DFT results

formula, space group, functional, result, experiment
AlTlO₂, "Fd3̄m, No. 227", HSE06 hybrid DFT, "calculated smallest direct band-gap energy E_g,dir 3.71 eV", -
Y₂CI₂, "R3̄m, No. 166", HSE06 hybrid DFT, "calculated smallest direct band-gap energy E_g,dir 1.57 eV; calculated band gap with SOC 0.91 eV", -
YScCF2, P3m1, HSE06 hybrid DFT, "calculated smallest direct band-gap energy E_g,dir 2.33 eV", -
AuNaSe, "Cmcm, No. 63", HSE06 hybrid DFT, "calculated smallest direct band-gap energy E_g,dir 2.89 eV", -
PtCa₂H₄, "I4/mmm, No. 139", r2SCAN meta-GGA, "calculated smallest direct band-gap energy E_g,dir 0.74 eV", -
Sn₂P₂Se₆, "P2₁/c, No. 14", HSE06 hybrid DFT, "calculated smallest direct band-gap energy E_g,dir 1.88 eV", band gap = 1.73 eV (single crystal)
ZnCdGe₂P₄, "I4̄, No. 82", HSE06 hybrid DFT, "calculated smallest direct band-gap energy E_g,dir 1.89 eV; volumetric mass density 4.36 g/cc; energy relative to competing phases 10 meV/atom", -
TlCsO₂, "R3̄m, No. 166", B3LYP, "calculated smallest direct band-gap energy E_g,dir 2.44 eV; volumetric mass density 8.08 g/cc", -
La₂CaTe₄, "I4̄2d, No. 122", HSE06 hybrid DFT, "calculated smallest direct band-gap energy E_g,dir 1.85 eV", -
AcBrF₂, "R3̄m, No. 166", HSE06 hybrid DFT, "calculated smallest direct band-gap energy E_g,dir 6.60 eV", -
rock-salt KBr, Fm-3m, HSE06 hybrid DFT, "calculated smallest direct band-gap energy E_g,dir 5.68 eV", band gap = 7.3 eV (threshold of recombination-luminescence excitation)
Zr₂AcKO₆, "Cm, No. 8", HSE06 hybrid DFT, "calculated smallest direct band-gap energy E_g,dir 5.17 eV", -
HgAg₂I₂Br₂, "C2, No. 5", r2SCAN meta-GGA, "calculated smallest direct band-gap energy E_g,dir 1.50 eV", -
InZnNaCl₄, "Pnma, No. 62", HSE06 hybrid DFT, "calculated smallest direct band-gap energy E_g,dir 4.66 eV", -
In2AlAsSe3, P3m1, HSE06+D3, "calculated smallest direct band-gap energy E_g,dir 1.03 eV; volumetric mass density 5.42 g/cc; energy relative to competing phases 80 meV/atom", -
Zn₃Li₂NaSb₃, "P3m1, No. 156", HSE06 hybrid DFT, "calculated smallest direct band-gap energy E_g,dir 1.16 eV", -
Sn₂KCl₅, "I4/mcm, No. 140", HSE06 hybrid DFT, "calculated smallest direct band-gap energy E_g,dir 3.84 eV", -
KAgC2, P4/mmm, HSE06 hybrid DFT, "calculated smallest direct band-gap energy E_g,dir 3.58 eV", -
Al₃InSe₄, "R3m, No. 160", HSE06 hybrid DFT, "calculated smallest direct band-gap energy E_g,dir 1.87 eV", -
PbPdC₂O₆, "P1̄, No. 2", HSE06 hybrid DFT, "calculated smallest direct band-gap energy E_g,dir 3.76 eV", -
AuSbTe, C2/c, r2SCAN meta-GGA, "calculated smallest direct band-gap energy E_g,dir 0.62 eV", -
Rb₂GeF₆, "P3̄m1, No. 164", HSE06 hybrid DFT, "calculated smallest direct band-gap energy E_g,dir 8.55 eV; volumetric mass density 4.01 g/cc; energy relative to competing phases 8 meV/atom", -
CsCuTeO3, P21/m, HSE06 hybrid DFT, "calculated smallest direct band-gap energy E_g,dir 3.67 eV", -
Tl₂Si₂O₇, "C2/m, No. 12", HSE06 hybrid DFT, "calculated smallest direct band-gap energy E_g,dir 3.29 eV; volumetric mass density 6.83 g/cc; energy relative to competing phases 17 meV/atom", -
HgSiO₃, "R3̄, No. 148", HSE06 hybrid DFT, "calculated smallest direct band-gap energy E_g,dir 1.88 eV; volumetric mass density 8.43 g/cc; energy relative to competing phases 225 meV/atom", -
Ga2SbSeBr, Cmc21, HSE06+D3, "calculated smallest direct band-gap energy E_g,dir 1.30 eV; volumetric mass density 5.05 g/cc", -
LiF, P63/mmc, r2SCAN meta-GGA, "calculated smallest direct band-gap energy E_g,dir 10.19 eV", "LiF (Fm-3m): band gap = 13.6 eV (direct, at zone centre)"
YLi₂CsF₆, "Fm3̄m, No. 225", HSE06 hybrid DFT, "calculated smallest direct band-gap energy E_g,dir 5.31 eV; volumetric mass density 4.89 g/cc; energy relative to competing phases 459 meV/atom", -
AgK₄Cl₅, "I4, No. 79", HSE06 hybrid DFT, "calculated smallest direct band-gap energy E_g,dir 4.79 eV", -
Rb4MgZnO4, I222, HSE06 hybrid DFT, "calculated smallest direct band-gap energy E_g,dir 3.86 eV; volumetric mass density 4.31 g/cc", -
Na₉H₄F₅, "P2/m, No. 10", HSE06+D3, "calculated smallest direct band-gap energy E_g,dir 5.72 eV; volumetric mass density 2.34 g/cc; energy relative to competing phases 5 meV/atom", -
SnHg₂F₆, "P1̄, No. 2", DFT (PBEsol), "calculated smallest direct band-gap energy E_g,dir 2.85 eV", -